{"compound": "cubic barium aluminum tantalate", "space_group": "Fm3̄m, no. 225", "method": "WC", "mean electron effective mass [m_e]": 0.84}
{"compound": "rhombohedral manganous sulfide", "space_group": "R3̄m, no. 166", "method": "revPBE", "largest spin moment on one atom [μB]": 4.254, "observed": "MnS (α, Fm-3m): ordered moment = 5 μB (for Mn, low temperature, neutron diffraction)"}
{"compound": "orthorhombic AlInN₃Y", "space_group": "Imm2, no. 44", "system": "under an applied pressure of 4 GPa", "method": "optB88-vdW", "computed smallest direct gap [eV]": 1.474}
{"compound": "trigonal cadmium metaarsenate", "space_group": "P3̄1m, no. 162", "method": "HSE06+D3(BJ)", "computed smallest direct gap [eV]": 4.383}
{"compound": "monoclinic ordered Sn₀.₂₅Ge₀.₂₅Si₀.₅O₂", "space_group": "Pm, no. 6", "method": "HSE06@PBE", "computed smallest direct gap [eV]": 4.204}
{"compound": "orthorhombic ordered TlGeBr₁.₅I₁.₅", "space_group": "Pmmm, no. 47", "system": "under an applied pressure of 1.5 GPa", "method": "r2SCAN meta-GGA", "remark": "doubtful: so small a gap may close between the k-points", "computed band gap [eV]": 0.0}
{"compound": "hexagonal AlAs₃B₂", "space_group": "P6̄m2, no. 187", "system": "under an applied pressure of 6 GPa", "method": "PBE+D3(BJ)", "volume [Å³/atom]": 16}
{"compound": "4H-carborundum", "space_group": "P6₃mc, no. 186", "system": "uniaxial [0001] strain of +1%", "method": "PBE+D3(BJ)", "volume [Å³/atom]": 10, "observed": "unstrained SiC (24-layer polytype, R3m): volume = 10.37 Å³/atom (diffraction)"}
{"compound": "Sn2CdSeTe2", "space_group": "P21/m", "method": "DFT (PBE)", "volume [Å³/atom]": 30}
{"compound": "Pb2Bi2Te5", "space_group": "Cm", "method": "DFT (PBE)", "remark": "doubtful: it includes the strain energy of another functional's geometry", "formation energy [eV/atom]": -0.2, "observed": "Pb2Bi2Te5 (P-3m1): formation enthalpy = -225 kJ/mol"}
{"compound": "In3GaAlAs5", "space_group": "Cm", "method": "SevenNet-l3i5 (machine-learned potential)", "shear modulus (Hill average) [GPa]": 25.24, "Young's modulus (Hill average) [GPa]": 65.58}
{"compound": "zinc-blende boron monophosphide", "method": "GW (G0W0@PBE)", "computed band gap [eV]": 1.9, "observed": "band gap = 2.1 eV"}
{"compound": "CdPbPSb", "space_group": "R3m", "method": "RPBE", "computed band gap [eV]": 0.0}
{"compound": "monoclinic NiPt₇Si₈", "space_group": "Pm, no. 6", "method": "DFT (PBE)", "volume [Å³/atom]": 15}
{"compound": "CsCl-type caesium iodide", "method": "CHGNet 0.3.0 (machine-learned potential)", "volume [Å³/atom]": 51, "observed": "volume = 47.62 Å³/atom (diffraction)"}
{"compound": "cubic magnesium metastannate", "space_group": "Pm3̄m, no. 221", "method": "GW (G0W0@PBEsol)", "computed smallest direct gap [eV]": 3.231}
{"compound": "wurtzite aluminum monophosphide", "method": "GW (G0W0@PBE)", "computed band gap [eV]": 2.8, "observed": "AlP (F-43m): band gap = 2.52 eV (0 K, indirect)"}
{"compound": "orthorhombic B₄Cr₃Tl", "space_group": "Pmmm, no. 47", "method": "DFT-LDA", "formation energy [eV/atom]": -0.2}
{"compound": "monoclinic S₅SeW₃", "space_group": "Cm, no. 8", "system": "biaxially strained by +2% in the (001) plane", "method": "PBE+D3(BJ)", "energy relative to the unstrained cell [meV/atom]": 12.23, "mean in-plane stress, positive in tension [GPa]": 5.336}
{"compound": "orthorhombic Ge₄TiV", "space_group": "F222, no. 22", "system": "uniaxial [010] strain of +3%", "method": "r2SCAN meta-GGA", "volume [Å³/atom]": 15}
{"compound": "aragonite-type lead(II) carbonate", "system": "biaxially strained by -1% in the (001) plane", "method": "DFT (PBE)", "volume [Å³/atom]": 14, "observed": "unstrained PbCO3 (Pnma): volume = 13.54 Å³/atom (diffraction)"}
{"compound": "orthorhombic ordered Ta₀.₅Nb₀.₅As₀.₅P₀.₅", "space_group": "Pmm2, no. 25", "system": "biaxially strained by +1.5% in the (001) plane, cell otherwise fixed", "method": "DFT (PBEsol)", "remark": "doubtful", "density of states within about 0.2 eV of the Fermi level [states/eV per atom]": 0.107}
{"compound": "orthorhombic ordered HfSi₀.₅Ge₀.₅Te₄", "space_group": "Pmmm, no. 47", "method": "LAK", "density of states within about 0.4 eV of the Fermi level [states/eV per atom]": 0.529}
{"compound": "graphite (carbon)", "space_group": "P6₃/mmc, no. 194", "system": "biaxially strained by -2.4% in the (0001) plane, cell otherwise fixed", "method": "DFT-LDA", "lowest optical phonon at the zone centre (negative if imaginary) [cm⁻¹]": 45.63}